Computed values

monoclinic LuGaO3 [C2/m, No. 12]; r²SCAN; mean atomic volume: 12.1 Å³ per atom
MoRu5 [Cmmm]; vdW-DF-cx; mean atomic volume: 13.8 Å³ per atom
tetragonal Ta5WRu4 [P4/mmm, No. 123]; GGA-PBEsol; mean atomic volume: 15.7 Å³ per atom
CsRbPtC2 [P3m1]; DFT-LDA; mean atomic volume: 25.8 Å³ per atom
tetragonal carbon ditelluride [P42/mnm, No. 136], at a pressure of 1 GPa; rVV10; mean atomic volume: 32.4 Å³ per atom
orthorhombic Nb2CoIr [Pmn21, No. 31], (010)-plane biaxial strain: -3%; PET-MAD-S 1.6 (machine-learned potential) (remark: doubtful: it relaxed to a cell whose proportions differ from the given one's by over 8%); mean atomic volume: 15.6 Å³ per atom
rhombohedral In4Cd3 [R-3m, No. 166]; PET-OMat-S (machine-learned potential) (remark: doubtful: it relaxed to a cell whose proportions differ from the given one's by over 8%); mean atomic volume: 26.0 Å³ per atom
tetragonal Ba2MgS2Br2 [I4/mmm, No. 139], (001)-plane biaxial strain: +3.6%; DFT-LDA; mean atomic volume: 28.8 Å³ per atom
orthorhombic Hf3PdO [Cmcm, No. 63]; GGA-PBEsol; mean atomic volume: 16.1 Å³ per atom
tetragonal Y2AuPt3 [P4mm, No. 99]; r²SCAN; mean atomic volume: 19.7 Å³ per atom
tetragonal Pt4Ni5 [I4/m, No. 87]; EAM (force field); mean atomic volume: 12.4 Å³ per atom
monoclinic MnAu3Ga [P21/m, No. 11], FM ordering; GGA-PBEsol; mean atomic volume: 16.0 Å³ per atom
tetragonal dichromium nitride [P42/mnm, No. 136]; MACE-MPA-0 (machine-learned potential); mean atomic volume: 9.6 Å³ per atom [measured: Cr2N (P-31m): volume 9.97 Å³/atom (diffraction)]
tetragonal KInSe2 [I-42d, No. 122]; TM; mean atomic volume: 31.0 Å³ per atom [measured: KInSe2 (C2/c): volume 31.17 Å³/atom (diffraction)]
trigonal Eu2CuH6 [P-3m1, No. 164]; GGA-PBEsol; mean atomic volume: 9.7 Å³ per atom
CoPt3 [Pm-3m]; PET-OMat-S (machine-learned potential); mean atomic volume: 14.6 Å³ per atom [measured: volume 14.06 Å³/atom (diffraction)]
orthorhombic Au2CoGeS4 [Pmn21, No. 31]; GGA-PBEsol (remark: not the ground state); mean atomic volume: 19.4 Å³ per atom
InSbTe3 [Cmc21]; HSE06+D3; mean atomic volume: 32.4 Å³ per atom
trigonal SnGe2STe2 [P-3m1, No. 164], at a pressure of 3 GPa; r²SCAN; mean atomic volume: 24.6 Å³ per atom
trigonal Ga4Al2As3P3 [P3m1, No. 156]; r²SCAN; mean atomic volume: 21.5 Å³ per atom
LiNbO3-type ZnSnO3 [R3c], +2.4% uniaxial strain along [1-100]; r²SCAN; mean atomic volume: 11.4 Å³ per atom
L12 VCo3, (001)-plane biaxial strain: +0.8%; r²SCAN; mean atomic volume: 10.6 Å³ per atom [measured: unstrained VCo3 (P6/mmm): volume 11.21 Å³/atom (diffraction)]
rhombohedral Y3Pd2Mg7 [R-3m, No. 166]; r²SCAN; mean atomic volume: 23.0 Å³ per atom
orthorhombic Ag2S3 [Immm, No. 71]; r2SCAN+SOC; mean atomic volume: 19.4 Å³ per atom